1. AlB2P3 (space group P3m1): HSE cell volume per atom 14.3 A^3/atom
2. WSTe (space group P-3m1), +1.6% biaxial strain in the (0001) plane: B1WC calculated smallest direct gap 2.025 eV
3. ordered Ta$_{1.5}$Nb$_{0.5}$Co (space group Fmm2, No. 42): MS0 cell volume per atom 15.0 A^3/atom
4. monoclinic zinc tungstate, -2% strain applied along the [010] axis: DD-RSH-CAM calculated smallest direct gap 5.803 eV
5. PdIr (space group P4/mmm, No. 123): GGA-PBEsol direction-averaged ρλ 4.829 10⁻¹⁶ Ω m², ρλ perpendicular to the c-axis 4.925 10⁻¹⁶ Ω m², ρλ along the c-axis 4.647 10⁻¹⁶ Ω m², ν (Hill average) 0.304, polycrystalline longitudinal elastic wave velocity v$_{l}$ 5.190 km s⁻¹, polycrystalline transverse sound velocity 2.754 km s⁻¹
6. ScRhS (space group F-43m): r²SCAN Γ-point frequency of the computational cell's topmost phonon branch 294.1 cm^-1
7. LiBaInBi2 (space group I-4m2): PET-OMat-S (machine-learned potential) shear modulus (VRH average) 7.26 GPa, Young's modulus E in the Hill approximation 20.19 GPa, elastic stiffness coefficient c$_{11}$ 42.73 GPa, elastic stiffness coefficient c$_{12}$ 17.61 GPa, elastic stiffness coefficient c$_{13}$ 27.47 GPa, elastic stiffness coefficient c$_{33}$ 57.69 GPa
8. AlGa3S2Se4 (space group Cm): MACE-MPA-0 (machine-learned potential) polycrystalline transverse sound velocity 1.733 km s⁻¹, Debye temperature from elastic constants 188.9 K
9. K3O4F (space group I4/mmm): SevenNet-l3i5 (machine-learned potential) formation energy per atom -1.34 eV/atom
10. Pd$_{3}$Eu$_{2}$ (space group Immm, No. 71): GGA-PBEsol mass per unit volume 9.761 g/cm^3, mean nearest-neighbor separation 2.771 Å, lattice constant a 4.535 Å, lattice parameter b 5.512 Å, c-axis length 8.482 Å, mean Eu-site bond distance (CN = 15) 3.313 Å
11. Al$_{3}$Ga$_{2}$InAs$_{6}$ (space group P3m1, No. 156), +4.5% biaxial (0001) strain at constant perpendicular cell length: r²SCAN+D3(BJ)-ATM E(ε) − E(0) 48.37 meV atom⁻¹, avg. in-plane stress (+ = tension) 6.628 GPa
12. Au$_{2}$IrIn$_{3}$ (space group P4/mmm, No. 123), using the Mg$_{3}$IrAu$_{2}$ cell parameters: LDA N(E) within ~0.2 eV of E$_{F}$ 0.399 states/eV per atom
13. Ga$_{7}$P$_{2}$Bi$_{4}$Sb (space group R3m, No. 160): MACE-MPA-0 (machine-learned potential) (remark: without LO-TO splitting) highest-frequency Γ mode without LO–TO splitting 341 cm^-1
14. CaMgS2 (space group P4/mmm): PET-OMat-S (machine-learned potential) bulk modulus K 65 GPa
15. CuTaTi (space group P4/nmm, No. 129): EAM (force field) bulk modulus K 106 GPa
16. ordered Zn$_{0.5}$Hg$_{0.5}$Se$_{0.25}$Te$_{0.75}$ (space group P3m1, No. 156): HSE cell volume per atom 30.7 A^3/atom
17. LuCN$_{2}$F (space group Cmcm, No. 63), using the LaCN$_{2}$F cell parameters: HSE calculated smallest direct gap 4.629 eV
18. CdInPS (space group R3m): r²SCAN+D3(BJ) calculated smallest direct gap 1.122 eV
19. gamma-TaNO, +2.4% (100) biaxial strain: r²SCAN lattice constant a 12.85 Å, lattice parameter b 3.950 Å, c-axis length 6.883 Å, mass per unit volume 8.486 g/cm^3, mean nearest-neighbor separation 1.953 Å, minimum distance from N to its nearest neighbors 1.898 Å [lab value: TaNO (C2/m): a = 12.931, b = 3.874, c = 6.698 Å (powder X-ray diffraction, on the paper's own axes)]
20. PtMo$_{2}$Ta (space group Ama2, No. 40): r²SCAN N(E) within ~0.4 eV of E$_{F}$ 0.969 states/eV per atom, shear modulus (VRH average) 103.6 GPa, Young's modulus E in the Hill approximation 274.7 GPa, Γ-point frequency of the computational cell's topmost phonon branch 276.3 cm^-1, ν (Hill average) 0.326, polycrystalline longitudinal elastic wave velocity v$_{l}$ 5.232 km s⁻¹
21. Zr2Te3SeCl4 (space group Cm): r²SCAN (remark: doubtful: it includes the strain energy of another functional's geometry) excess enthalpy over a mechanical mixture of C2/m ZrSe$_{2}$Cl$_{2}$ and C2/m ZrTe$_{2}$Cl$_{2}$ -15.16 meV atom⁻¹
22. ordered Mg$_{0.4}$Hg$_{0.2}$Zn$_{0.4}$Se (space group I-4m2, No. 119), at a pressure of 0.5 GPa: r²SCAN+D4+SOC cell volume per atom 24.9 A^3/atom
23. Hf$_{2}$CAl (space group R3m, No. 160): LDA cell volume per atom 16.0 A^3/atom
24. ordered Mg$_{0.5}$Cd$_{0.25}$Zn$_{0.25}$Se (space group P-4m2, No. 115): r²SCAN+D3(BJ) direction-averaged optical dielectric constant 5.210, long-wavelength refractive index n$_{∞}$ averaged over polarisation directions 2.283, Δn (n$_{e}$ − n$_{o}$) -0.019
25. Zn$_{2}$Au$_{4}$Y$_{3}$La$_{3}$ (space group I4/mmm, No. 139): AM05 cell volume per atom 23.9 A^3/atom
26. Mo$_{4}$C$_{3}$ (space group Cmmm, No. 65): HSE calculated energy gap 0.00 eV
27. La$_{4}$Ba$_{3}$O$_{9}$ (space group R32, No. 155): r²SCAN m$_{h}$* (harmonic average over directions) 2.302 m_e
28. RhMo (space group P2/m, No. 10): optB88-vdW (remark: doubtful: it includes the strain energy of another functional's geometry) formation energy per atom -0.20 eV/atom
29. BaP2O6 (space group P-31m), on the lattice of RaP2O6: r²SCAN+D4 static dielectric constant ε$_{0}$ 10.9
30. Sn$_{3}$Pb$_{5}$ (space group R3m, No. 160): HSE N(E) within ~0.2 eV of E$_{F}$ 0.165 states/eV per atom, shear modulus (VRH average) 15.15 GPa, Young's modulus E in the Hill approximation 39.43 GPa, elastic stiffness coefficient c$_{11}$ 56.88 GPa, elastic stiffness coefficient c$_{12}$ 23.19 GPa, elastic stiffness coefficient c$_{13}$ 19.37 GPa
31. Co$_{2}$IrNb (space group P4/mmm, No. 123), -0.8% (110) biaxial strain: PET-OMat-S (machine-learned potential) lowest optical phonon frequency at Γ (imaginary shown as negative) 143.9 cm^-1
32. ordered Cs$_{0.75}$Rb$_{0.25}$CaAs$_{0.5}$Sb$_{0.5}$ (space group I4mm, No. 107): r²SCAN+SOC formation energy per atom -1.03 eV/atom